CuPt-ordered Ga2PAs [R3m] / DFT (PBE) / cell parameter a: 3.976 Å / lattice constant c: 19.49 Å
Sb2SeTe2, 2D form / DFT-LDA / cell parameter a: 4.132 Å / cell parameter along the b axis: 7.144 Å / thickness between the outermost atoms: 7.255 Å
rock-salt TlBr [Fm-3m] / DFT (PBEsol) / cell parameter a: 6.559 Å / crystal density: 6.691 g/cc / nearest-neighbor distance averaged over all atoms: 3.280 Å / min. internuclear distance: 3.280 Å [experiment: TlBr (Fm-3m): a = 6.56 Å (film); TlBr (cubic, Pm-3m): density = 7.5 g/cm³]
Pb2SSe [R-3m] / DFT (PBEsol) / cell parameter a: 4.239 Å / lattice constant c: 20.76 Å
ZrTiN2 [Pmmn] / DFT (PBE) / cell parameter a: 3.084 Å / cell parameter along the b axis: 5.324 Å / lattice constant c: 5.307 Å / crystal density: 6.369 g/cc / nearest-neighbor distance averaged over all atoms: 2.185 Å / min. internuclear distance: 2.162 Å
SrPbSnTiO6 [P4mm] / DFT (PBEsol) / cell parameter a: 3.985 Å / lattice constant c: 8.068 Å / crystal density: 7.224 g/cc / nearest-neighbor distance averaged over all atoms: 2.097 Å / mean bond length at the Sn site for 5-fold coordination: 2.015 Å
NaLiSn4As4 [P-1] / r2SCAN meta-GGA / cell parameter a: 3.968 Å / cell parameter along the b axis: 7.026 Å / lattice constant c: 9.211 Å
nickel orthotellurate (Ni3TeO6) [R3], S_Te, 1 in 4 / r2SCAN meta-GGA (remark: not the ground state) / cell parameter a: 5.057 Å / lattice constant c: 13.64 Å / average distance from the impurity site to the 6 nearest atoms: 1.720 Å / relative change in volume per atom: -2.673 %